According to r2SCAN, indium gallium nitride (In2GaN3) in P3m1 has a volume of 14 Å3/atom.

According to vdW-DF-cx, hafnium aluminum carbide (HfAlC2) in P4/mmm (uniaxial strain ∥ [001]: -2.4%) has a volume of 11 Å3/atom.

At the r2SCAN level, palladium silicide (Pd3Si2) in R-3m (-1.2% (0001) biaxial strain) shows a volume of 14 Å3/atom.

At the BLYP level, indium gallium molybdenum oxide (InGaMo2O8) in P-3m1 shows a volume of 19 Å3/atom.

According to r2SCAN, titanium molybdenum silicide (Ti2MoSi) in P4_2/mmc has a volume of 15 Å3/atom.

At the r2SCAN+D3(BJ) level, Al4Se3S3 in Cm (+1% uniaxial strain along [001]) shows a volume of 21 Å3/atom.

According to mBEEF, antifluorite Rb2O has a volume of 27 Å3/atom. In experiments on Rb2O (Fm-3m), the volume is 25.52 Å³/atom (diffraction).

At the PBEsol level, Cs2AgTlCl5F in I4mm shows a volume of 27 Å3/atom.